Computed values

When magnesium azide [Fd-3m, cubic] is calculated with hybrid DFT (HSE06), the calculated minimum vertical gap between the valence and conduction bands is 5.74 eV.
When ordered Hg0.25Cd0.75O [C2, monoclinic] is calculated with DFT (r2SCAN), the theoretical density is 9.02 g/cm^3, the formation energy with respect to competing phases is 17 meV/atom and the atomisation energy per atom is 2.92 eV per atom.
We ran DFT (r2SCAN) on Zr2SnGeTe2 [P4/nmm, tetragonal] and found that its theoretical density is 7.49 g/cm^3, its atomisation energy per atom is 4.65 eV per atom and its density of states at the Fermi level is 0.20 per eV per atom.
When Pb2CoTiO6 [I4mm] is calculated with r2SCAN+U, the volume is 13.4 A^3/atom.
When TaRu [P4/mmm] is calculated with DFT (r2SCAN), the volume is 15.7 A^3/atom. In experiments on it, the volume is 15.96 Å³/atom (diffraction).
We ran DFT (r2SCAN) on vanadium iridium germanide (VIrGe) [F-43m, cubic] and found that its volume is 16.2 A^3/atom.
We ran diffusion Monte Carlo on cohesion (with LDA's fixed nodes) on sodium magnesium chloride (Na2MgCl4) [Pbam, orthorhombic] and found that its cohesive energy E_coh from diffusion quantum Monte Carlo is 3.46 eV per atom.
When copper fluoride (CuF4) [Cmce, orthorhombic] is calculated with DFT (r2SCAN), the largest site-resolved magnetic moment is 0.53 μ_B, the spontaneous magnetization is 0.00 T, the absolute spin polarisation at the Fermi level is 0.0 % and the FM stabilisation energy against the most favourable competing order is -49 meV per magnetic atom.